DFT results

## ordered YAl2.5In0.5 (space group I4/mmm, #139)
r²SCAN results
density of states within about 0.4 eV of the Fermi level: 0.309 states/eV per atom
shear modulus (Hill average): 66.24 GPa
Young's modulus (Hill average): 154.6 GPa
energy of mixing from YAl3 and YIn3 in the Pm-3m structure: 30.97 meV/atom
Poisson's ratio (Hill average): 0.167
longitudinal speed of sound in a polycrystal: 6.114 km/s

## ordered W0.8Mo0.2N (space group P-6m2, #187), neutral nitrogen vacancy (site 3 of 3), periodic cell with 40 atoms
r²SCAN results
density of states within about 0.4 eV of the Fermi level: 0.466 states/eV per atom

## Fe3C (space group Pnma, #62)
r²SCAN results
density of states within about 0.4 eV of the Fermi level: 0.581 states/eV per atom
spin polarisation near the Fermi level: -39.70 %
largest spin moment on one atom: 2.444 μB

## C49 TiSi2, gallium dopant on a silicon site (8-fold site), 4.17% Ga-doped, under +1.5% (010) epitaxial strain
LDA results
density of states within about 0.4 eV of the Fermi level: 0.296 states/eV per atom

## LaYCu2Sb4 (space group P4mm, #99)
r²SCAN+D3(BJ)-ATM results
density of states within about 0.4 eV of the Fermi level: 0.267 states/eV per atom

## NbW2Mo (space group C2/m), neutral Nb-on-Mo antisite, 32-atom cell
LDA results
density of states within about 0.4 eV of the Fermi level: 0.487 states/eV per atom

## TiTaO4 (space group I4_1md, #109), manganese dopant on a titanium site, with 25% manganese
r²SCAN results
remark: doubtful
density of states within about 0.4 eV of the Fermi level: 0.197 states/eV per atom
spin polarisation near the Fermi level: 79.16 %

## ordered Si0.5Ge0.25Sn0.25 (space group P3m1, #156), magnesium dopant on a tin site, with 11.1% magnesium
GGA-PBE results
density of states within about 0.4 eV of the Fermi level: 0.129 states/eV per atom

## PdNiGeSi (space group Pmm2), Sn substituting for Ge, 25% Sn
GGA-PBEsol results
density of states within about 0.4 eV of the Fermi level: 0.304 states/eV per atom

## Pt2CuAl (space group P4/mmm, #123)
GGA-PBE results
density of states within about 0.4 eV of the Fermi level: 0.204 states/eV per atom

## IrRh2Al3 (space group C2/m), Sn substituting for Al (next to 2 Ir and 6 Rh), 1 in 12
TPSS results
density of states within about 0.4 eV of the Fermi level: 0.356 states/eV per atom

## Ti2HfCN2 (space group Imm2, #44), tin dopant on a titanium site (site 1 of 2), sublattice concentration 1/10
optB88-vdW results
density of states within about 0.4 eV of the Fermi level: 0.344 states/eV per atom

## MgHf2N3I (space group P4/mmm, #123)
r²SCAN+SOC results
density of states within about 0.4 eV of the Fermi level: 0.192 states/eV per atom

## WMo7N8 (space group Pmm2)
r²SCAN+rVV10 results
density of states within about 0.4 eV of the Fermi level: 0.376 states/eV per atom

## WC-type TaN, oxygen dopant on a nitrogen site, with 25% oxygen
GGA-PBEsol results
density of states within about 0.4 eV of the Fermi level: 0.334 states/eV per atom

## AlB2-type ScB2
GGA-PBEsol results
density of states within about 0.4 eV of the Fermi level: 0.292 states/eV per atom

## Ga2NP (space group P3m1, #156), silicon dopant on a gallium site (next to 1 N), with 12.5% silicon
GGA-PBEsol results
density of states within about 0.4 eV of the Fermi level: 0.134 states/eV per atom

## HfNbS4 (space group P-3m1, #164), neutral hafnium vacancy, periodic cell with 24 atoms
PBE+D3(BJ) results
density of states within about 0.4 eV of the Fermi level: 0.646 states/eV per atom

## NaMnP (space group P4/nmm)
GGA-PBEsol results
density of states within about 0.4 eV of the Fermi level: 0.585 states/eV per atom
spin polarisation near the Fermi level: -29.42 %
largest spin moment on one atom: 1.321 μB
measured: ordered moment 3.63 μB (for Mn, at 15 K, by neutron diffraction)

## Sr2TiNbO6 (space group P4/mmm, #123)
WC results
density of states within about 0.4 eV of the Fermi level: 0.197 states/eV per atom

## ordered SnS1.5Te0.5 (space group P3m1, #156)
rev-vdW-DF2 results
density of states within about 0.4 eV of the Fermi level: 0.260 states/eV per atom

## C15 ZrZn2 (space group Fd-3m), Ti substituting for Zr, 1 in 8
GGA-PBE results
remark: doubtful
density of states within about 0.4 eV of the Fermi level: 0.965 states/eV per atom

## ordered Mg2.5Zn2.5Au (space group Pm, #6)
GGA-PBEsol results
density of states within about 0.4 eV of the Fermi level: 0.318 states/eV per atom

## InSbTe3, lead dopant on an antimony site in a sheet, with 25% lead
PBE+D3(BJ) results
remark: doubtful
density of states within about 0.4 eV of the Fermi level: 0.263 states/eV per atom

## Sr2TiRuO6 (space group I4/m)
LDA results
density of states within about 0.4 eV of the Fermi level: 0.462 states/eV per atom
spin polarisation near the Fermi level: -5.17 %
largest spin moment on one atom: 0.359 μB

## Ti2TaNi6Pt3 (space group Pmm2, #25)
GGA-PBE results
density of states within about 0.4 eV of the Fermi level: 0.568 states/eV per atom

## L12 Pt3Ga
WC results
density of states within about 0.4 eV of the Fermi level: 0.596 states/eV per atom

## TiVMn2B2 (space group Fmm2, #42)
GGA-PBEsol results
density of states within about 0.4 eV of the Fermi level: 0.856 states/eV per atom
spin polarisation near the Fermi level: 3.07 %
largest spin moment on one atom: 0.309 μB
energy of mixing from VMnB and TiMnB in the Fmmm structure: 11.81 meV/atom

## TiTaC2 (space group R-3m, #166), nitrogen dopant on a carbon site, sublattice concentration 1/14
GGA-PBEsol results
density of states within about 0.4 eV of the Fermi level: 0.299 states/eV per atom

## rock-salt YSb
vdW-DF2 results
density of states within about 0.4 eV of the Fermi level: 0.143 states/eV per atom

## SrCu2O3 (space group Pmmn, #59), nitrogen dopant on an oxygen site (6-fold site), with 16.7% nitrogen
GGA-PBE results
density of states within about 0.4 eV of the Fermi level: 0.382 states/eV per atom

## ordered Al0.5In0.5 (space group P4/mmm, #123)
GGA-PBE results
density of states within about 0.4 eV of the Fermi level: 0.444 states/eV per atom